TiSnS2Te2 in P3m1 by r2SCAN+D3(BJ) => density of states within about 0.4 eV of the Fermi energy 0.340 states/eV per atom
(001) PdSn₄ surface in Ccce, 6.4 Å film by r²SCAN => density of states within about 0.2 eV of the Fermi energy 0.442 states/eV per atom
Mg3ZnS3Te in Amm2 by MACE-MPA-0 (machine-learned potential) => V/N 24.9 Å3/atom
SrTiO₃ in P4/mmm, under +1% of biaxial strain in the (001) plane by PBE => theoretical max. energy gap near EF 1.751 eV, theoretical ε(lowest unoccupied) − ε(highest occupied) 1.751 eV; vs experiment: unstrained SrTiO3 (cubic perovskite, Pm-3m): band gap 3.1 eV
beta-CdH₂O₂, free-standing 2D crystal, 1 layer by r²SCAN => me* 0.45 m_0
ordered Cd₀.₂Zn₀.₈Se in R3m by PET-MAD-S 1.6+D3(BJ) (machine-learned potential) => V/N 23.5 Å3/atom
SnSi3C4 in P-43m, Ga substituting for Sn, 1 in 8 by revPBE+D3(BJ) => maximum spin magnetic moment on a single atom 0.041 μB
(110) Nb₂WMo₂ surface in C2/m, 4.2 Å film by PBEsol => workfunction 4.28 eV
TiS₃ in P2₁/m, free-standing 2D crystal, 1 layer by rVV10 => E_vac − E_CBM 5.20 eV
TiCoSi in Pnma by PBE => lattice constant a 6.120 angstrom, unit-cell parameter b 3.712 angstrom, length of lattice vector c 6.903 angstrom, density 5.713 g/cm³, mean nearest-neighbour (NN) spacing 2.397 angstrom, minimum nearest-neighbour distance 2.287 angstrom; vs experiment: a = 6.1 Å (powder, Guinier X-ray diffraction, on the paper's own axes)
CaSb₂, (010) thin film, about 9 Å thick, with La for the outermost Ca by PBEsol => workfunction 3.74 eV
(101̄0) MgAg surface in R3̄m, 6.1 Å film by PBEsol => E_surf 0.93 J m⁻²
Bi₂Te₂Se, free-standing 2D crystal by rSCAN => theoretical band gap 1.12 eV
Y₃Au₃Sb₄ in I4̄3d, neutral V_Sb defect, 40-atom cell by PBEsol (remark: doubtful: the moment doesn't fit the electron count, so bands are partly filled on this k-mesh) => total spin moment ms of the cell 0.873 μB, maximum spin magnetic moment on a single atom 0.038 μB
WMoS4 in Cm, sheet, 2 layers by PBE => theoretical minimum direct band gap 1.669 eV; vs experiment: bulk WMoS4 (alloy, P63/mmc): smallest direct gap 1.92 eV (80 K, reflectance)
(110) 3C-AlN surface, 12.4 Å film by r²SCAN => VBM depth below vacuum 5.84 eV; vs experiment: AlN (P63mc): ionisation energy 9.5 eV (air-exposed epitaxial film, unchanged after sputter and anneal, synchrotron ARUPS)